Simulation summary

1. WMoAgAl$_5$ in P4/mmm, In substitutional on Ag (InAg), site fraction 1/4: DFT (PBE) (remark: doubtful: the average over energy may be far from the value at the Fermi level itself, and can even change the other way) density of states within about 0.4 eV of the Fermi level 0.285 states/eV per atom
2. defect chalcopyrite CdAl$_2$Te$_4$: DFT (PBE) energy of formation -0.47 eV per atom
3. GeSi$_3$C$_3$Sn in R3m, neutral H in an interstitial position (H$_{\mathrm{i}}$), 32-atom simulation cell: DFT (PBEsol) density of states within about 0.4 eV of the Fermi level 0.114 states/eV per atom
4. SiSn in Pm: DFT (PBE) density 4.385 g/cm³, mean distance to the nearest neighbour 2.530 Å, lattice constant a 7.434 Å, lattice constant b 4.261 Å, lattice constant c 7.465 Å, β of the conventional cell 109.9 °
5. BiTeI, Si substituting for Bi in a sheet, under +0.75% of biaxial strain in its plane, 14.3% Si: PBE+D3(BJ) theoretical widest gap near the Fermi level 0.466 eV, theoretical gap between filled and empty levels 0.362 eV
6. NaBiS2 in R-3m: PET-OMAD-S (machine-learned potential) volume 23.5 Å³ per atom
7. LuNi4As2 in P42/mnm, (001) surface, 7.4 Å film: SevenNet-0 (machine-learned potential) surface energy 1.37 J/m²
8. GeSiCSn in R3m, (11$\bar{2}$0) face, slab thickness = 7.4 Å: optB86b-vdW electron affinity 4.51 eV
9. CdGeN2 in P3m1: DFT (PBEsol) volume 13.4 Å³ per atom
10. B$_2$NP in R3m, (11$\bar{2}$0) face, slab thickness = 8.7 Å: HSE06@PBE ionization potential 5.22 eV
11. HfSn$_3$S$_8$ in R$\bar{3}$m, neutral S vacancy (VS) (next to 1 Hf and 2 Sn), vs. pure elements, 24 atoms/cell: DFT (LDA) (remark: doubtful: it includes the strain energy of another functional's geometry) defect formation energy 1.44 eV
12. YLuTa$_2$O$_8$ in C2, neutral native Ta interstitial (Ta$_{\mathrm{i}}$), vs. pure elements, 24 atoms/cell: DFT (r2SCAN) defect formation energy 5.18 eV
13. Zr3TiO8 in I-42m: PW91 (remark: doubtful: it includes the strain energy of another functional's geometry) energy of formation -3.35 eV per atom
14. In$_2$Ga$_2$NAs$_3$ in Pm: PBEsol+D3 theoretical gap between filled and empty levels 0.000 eV
15. AuCu3-type ScIn$_3$: DFT (PBEsol) density of states within about 0.2 eV of the Fermi level 0.515 states/eV per atom
16. orthorhombic calcium hydride, Lu substitutional on Ca (LuCa), site fraction 1/8: revTPSS (remark: doubtful) net spin moment of the cell 0.001 μB, largest spin moment on one atom 0.000 μB
17. ilmenite-type cobalt titanate, (0001) face, slab thickness = 14.0 Å: DFT (PBE) largest spin moment on one atom 2.474 μB
18. Ti$_2$TaAl$_5$ in P4/mmm, W substitutional on Ta (WTa), site fraction 1/4: DFT (PBEsol) lattice constant a 3.897 Å, lattice constant c 8.247 Å, mean distance from the doped site to its 12 nearest neighbours 2.777 Å, change in volume per atom -0.632 %
19. gallium antimonide, (100) slab, with a thickness of about 11 Å: DFT (LDA) density of states within about 0.2 eV of the Fermi level 0.363 states/eV per atom
20. Bi$_3$SbTe$_6$ in Cm, 2D sheet, N = 2 layers: rev-vdW-DF2 theoretical band gap 0.50 eV
21. GeSiN$_2$O in P2$_1$, Ga substitutional on Si (GaSi), site fraction 1/6: MACE-MPA-0 (machine-learned potential) substitution energy 2.69 eV
22. LiMgPdSn-type VFeCoSi, (110) face, slab thickness = 4.0 Å: SevenNet-0 (machine-learned potential) surface energy 2.07 J/m²
23. pyrophanite (manganese titanate): DFT (PBEsol) largest spin moment on one atom 4.228 μB [measured: ordered moment 4.529 μB (for Mn, 5 K, neutron powder diffraction)]
24. ZrTiCu$_2$ in P4/mmm, (110) face, slab thickness = 6.7 Å: DFT (PBE) surface energy 1.68 J/m²